DFT results

orthorhombic Co5 Ir1 Ta2 (Amm2) by PET-OMat-S (machine-learned potential) → B_0 240 GPa
rhombohedral La1 S2 Sc1 (R3m), on the lattice of LaYS2 by DFT (PBEsol) → bulk resistivity at room temperature 35.0 μΩ-cm
orthorhombic Ca3 Ge1 O1 (Imma) by hybrid DFT (HSE06) → a-axis length 6.666 Å, lattice constant b 9.429 Å, lattice constant c 6.687 Å, calculated density 3.301 g cm⁻³, mean distance to the closest neighbouring atom 2.516 Å, smallest first-neighbour distance of oxygen 2.366 Å [expt.: a = 6.676, b = 9.441, c = 6.676 Å (single crystal, 100 K, single-crystal XRD, on the paper's own axes)]
cubic F1 Na3 Se1 (Pm-3m) by SevenNet-l3i5 (machine-learned potential) → formation energy per atom -1.72 eV/atom